At the DFT (PBEsol) level, chalcopyrite BeSiAs$_{2}$ (I-42d) (remark: doubtful) shows an electron effective mass m* of 0.31 m0.
According to DFT (PBE), Hg3Zn5S8 (Pm) has an electron effective mass m* of 0.13 m0.
At the DFT (PBEsol) level, rhombohedral indium gallium phosphide InGa$_{3}$P$_{4}$ (R3m) (biaxially strained by -3% in the (0001) plane) shows an electron effective mass m* of 0.38 m0.
At the WC level, trigonal tin platinum sulfide SnPtS$_{4}$ (P-3m1) shows an electron effective mass m* of 0.38 m0.
According to DFT (PBE), tetragonal strontium scandium niobium oxide Sr$_{2}$ScNbO$_{6}$ (I4/mmm) has an electron effective mass m* of 0.59 m0.
At the optB88-vdW level, orthorhombic Pb$_{2}$SSe (Amm2) (remark: doubtful) shows an electron effective mass m* of 0.16 m0.
At the DFT (r2SCAN) level, monoclinic SnSiO$_{4}$ (C2) shows an electron effective mass m* of 0.62 m0.
When Tl3SbS3 (R3m) is measured, the electron mass is 0.12 m_e (10 K, from exciton line shapes in wavelength-modulated reflection). At the DFT (PBE) level, rhombohedral Tl$_{3}$SbS$_{3}$ (R3m) shows an electron effective mass m* of 0.37 m0.
At the DFT (PBEsol) level, rhombohedral Ca$_{2}$SrP$_{2}$O$_{8}$ (R-3m) shows an electron effective mass m* of 1.36 m0.
At the DFT (PBE) level, orthorhombic lead tin titanium oxide Pb$_{2}$SnTiO$_{6}$ (Imm2) (remark: doubtful) shows an electron effective mass m* of 0.50 m0.
At the PW91 level, trigonal ZnPbSeTe (P3m1) shows an electron effective mass m* of 0.40 m0.
Experiment gives Si3N4 (amorphous) an electron mass of 0.5 m_e (film, approximate value). At the DFT (PBEsol) level, α-silicon nitride (uniaxial [1-100] strain of +0.5%) shows an electron effective mass m* of 0.69 m0.
According to DFT (LDA), hexagonal Mg$_{2}$Br$_{3}$I (P-6m2) has an electron effective mass m* of 0.26 m0.
According to DFT (PBE), tetragonal cesium lithium gold chloride CsLiAu$_{2}$Cl$_{6}$ (I-4m2) has an electron effective mass m* of 0.16 m0.
According to DFT (PBE), orthorhombic barium zinc bismuth antimonide Ba$_{2}$ZnBiSb (Ima2) (biaxially strained by +1.2% in the (100) plane) (remark: doubtful: the gap is so narrow that the bands may be inverted) has an electron effective mass m* of 0.60 m0.
At the DFT (PBEsol) level, orthorhombic zirconium hafnium oxide Zr$_{3}$HfO$_{8}$ (Amm2) shows an electron effective mass m* of 0.79 m0.